| Crystal | Space group | Case | Functional | Result | experiment |
|---|---|---|---|---|---|
| Ti2W3 | R-3m | - | LDA | V/N 15.3 Å^3/atom | - |
| Ca2Pt2CoNiP4 | C222 | - | r²SCAN | lowest optical phonon frequency at Γ (imaginary shown as negative) 77.01 cm-1 | - |
| corundum-type V2O3 | R-3c | -3.6% (10-10) biaxial strain | PET-OMat-S (machine-learned potential) | V/N 10.4 Å^3/atom | unstrained V2O3 (R-3c): volume = 9.86 Å³/atom (diffraction) |
| ordered AgInSe0.5S1.5 | Pm | - | r²SCAN | S–neighbour distance averaged over the 4 closest atoms 2.520 angstrom; Se–neighbour distance averaged over the 4 closest atoms 2.718 angstrom | - |